{"formula": "B1 lanthanum monotelluride", "xc": "r2SCAN", "a-axis length [Å]": 6.493, "experiment": "a = 6.445 Å (X-ray diffraction)"}
{"formula": "Cu2ZnSnSe4", "sg": "I-42m", "xc": "revPBE", "cell volume per atom [Å3/atom]": 25, "experiment": "volume 22.93 Å³/atom (diffraction)"}
{"formula": "antifluorite potassium selenide", "sg": "Fm-3m, cubic", "xc": "r2SCANh", "calculated minimum direct band gap [eV]": 3.19}
{"formula": "GaBr3 (gallium tribromide)", "sg": "P21/c, monoclinic", "xc": "r2SCAN", "a-axis length [Å]": 9.027, "b-axis lattice constant [Å]": 5.793, "c [Å]": 11.234, "interaxial angle β [degrees]": 107.92}
{"formula": "A15 Cr3Ir", "xc": "vdW-DF-cx", "sound velocity, longitudinal [km s⁻¹]": 5.61, "transverse sound velocity v_t [km s⁻¹]": 3.07, "θ_D [K]": 439, "experiment": "Debye temperature 449 K (calorimetric, specific heat)"}
{"formula": "paraelectric antimony sulfoiodide", "xc": "B3LYP", "remark": "it relaxed far from the starting structure", "a-axis length [Å]": 10.131, "b-axis lattice constant [Å]": 4.216, "c [Å]": 11.786, "experiment": "a = 8.49, b = 4.16, c = 10.1 Å (diffraction, on the paper's own axes)"}
{"formula": "alpha-bismuth oxide", "xc": "HSE06+D3", "θ_D [K]": 253, "experiment": "Debye temperature 316 K (α)"}
{"formula": "erlichmanite (osmium disulfide)", "xc": "rVV10", "a-axis length [Å]": 5.734, "experiment": "a = 5.63 Å (C2 (pyrite type), diffraction)"}